At the optB88-vdW level, monticellite (calcium magnesium orthosilicate) shows a volume of 12.3 A^3/atom. In the lab, it shows a volume of 12.20 Å³/atom (diffraction).